CaB₂GeO₆ (space group R3̄, rhombohedral), substitutional indium on the germanium site, 1 of 4 replaced by DFT-HSE06 (remark: doubtful: it includes the strain energy of another functional's geometry) → ΔE_sub 3.42 eV
TiCo (010) surface (space group Pnma, orthorhombic), 6.1 Å thin film by DFT-HSE06 → calculated band-gap energy 0.00 eV; vs experiment: bulk TiCo (Pm-3m): band gap 0 eV (a metal, no gap)
MgZr₂Sn (space group I4/mmm, tetragonal) by DFT-r2SCAN → unit-cell parameter a 4.363 Å, c-axis lattice parameter 9.107 Å
CaMg₄La₅ (110) surface (space group P4/mmm, tetragonal), 5.6 Å thin film by DFT-r2SCAN → work function φ 3.26 eV
chalcopyrite Ga₀.₅Al₀.₅As (110) surface (space group I4̄2d, tetragonal), 6.0 Å thin film by HISS+SOC → calculated band-gap energy 1.12 eV
HfPt₂Au (110) surface (space group P4/mmm, tetragonal), 12.2 Å thin film by DFT-HSE06 → calculated band-gap energy 0.00 eV
PtAg₃HgCu₃ (space group Pmmm, orthorhombic) by DFT-r2SCAN → density 12.32 g/cm3, avg. NN distance r_NN 2.742 Å, unit-cell parameter a 3.929 Å, unit-cell parameter b 4.005 Å, c-axis lattice parameter 7.793 Å, average distance between Hg and its 12 nearest neighbours 2.801 Å
HfZrV₂C₃N (space group P2/m, monoclinic) by OFR2 (remark: doubtful: the cells may differ in a second way, such as a distortion that only some of them made, so their differences needn't come from the stated change) → N(E) within ~0.4 eV of E_F 0.412 states/eV per atom
ScHfIrCo (space group F4̄3m, cubic) by BEEF-vdW → calculated band-gap energy 0.00 eV
Ag₂In₂Se₃Te (space group C2, monoclinic), substitutional bromine on the tellurium site, 1 of 4 replaced by r2SCAN+rVV10 → ΔE_sub 0.17 eV
WMoS₂Se₂ (space group P6̄m2, hexagonal), neutral oxygen interstitial defect, periodic cell with 36 atoms by B3LYP (remark: doubtful: the cells may differ in a second way, such as a distortion that only some of them made, so their differences needn't come from the stated change) → calculated largest eigenvalue gap in the neighborhood of the Fermi level 1.212 eV, calculated energy gap between occupied and unoccupied states 1.212 eV; vs experiment: WMoS2Se2 (alloy, P63/mmc): optical gap 1.74 eV (nanostructure, UV-Vis absorbance)
Hf2Ti2Ni4Si3Ge (space group Cm) by DFT-r2SCAN (remark: doubtful) → electron effective mass m* 0.79 m0
RaNa₂SiS₄ (space group I4̄2m, tetragonal) by MS-B86bl → median of the energy distribution of optical transitions 7.276 eV
Nb₄InB₂P (112̄0) surface (space group P6̄m2, hexagonal), 4.9 Å thin film by DFT-HSE06 → N(E) within ~0.2 eV of E_F 0.341 states/eV per atom
Be2Nd2SiO7 (space group P-421m) by PBEsol+U → total magnetic moment per atom 0.50 μB per atom; vs experiment: saturation moment per atom 0.2033 μB (2 K, field-saturated magnetisation at 12 T)
Bi₂SSe₂ (space group C2/m, monoclinic) by r2SCAN+D3(BJ) → unit-cell parameter a 7.092 Å, unit-cell parameter b 4.093 Å, c-axis lattice parameter 9.928 Å, density 7.212 g/cm3, avg. NN distance r_NN 2.868 Å, average distance between Bi and its 6 nearest neighbours 2.912 Å